At the AM05 level, PtSe2 [Fd-3m] (on the lattice of PtS2) shows a calculated E$_{g}$ of 0.20 eV. Experimentally, PtSe2 (1T, P-3m1) has a band gap of 0.62 eV (film, bilayer, scanning tunneling spectroscopy).
According to HSE06, InMoTiC [P$\bar{6}$m2, no. 187] has a calculated E$_{g}$ of 0.00 eV.
At the r2SCAN level, cubic Na$_{3}$Sb (+1% strain along the [001] axis, no transverse cell relaxation) shows a calculated E$_{g}$ of 1.15 eV. As measured, Na3Sb (hexagonal, Na3As type, P63/mmc) has a band gap of 1.1 eV (n-type).
According to LDA+SOC, HfZrSnN [P-6m2] has a calculated E$_{g}$ of 0.00 eV.
At the BEEF-vdW level, V$_{2}$Ca$_{2}$O$_{7}$ [P$\bar{1}$, no. 2] (-1.5% [010] uniaxial strain) shows a calculated E$_{g}$ of 2.87 eV. Measurements on unstrained V2Ca2O7 (P-1) find a band gap of 2.67 eV (powder, UV-visible absorption edge).
At the DSH level, Ga$_{3}$In$_{3}$Y$_{2}$N$_{8}$ [P3m1, no. 156] (lattice fixed to that of Sc$_{2}$In$_{3}$Ga$_{3}$N$_{8}$) shows a calculated E$_{g}$ of 2.15 eV.
At the LDA level, Al$_{3}$Ag$_{4}$ [Immm, no. 71] ((001) plane strained biaxially by -2%) shows a calculated E$_{g}$ of 0.00 eV.
At the HSE06 level, Au4AgSn3 [Pmm2] (+2% uniaxial strain along [001], other dimensions held) shows a calculated E$_{g}$ of 0.00 eV.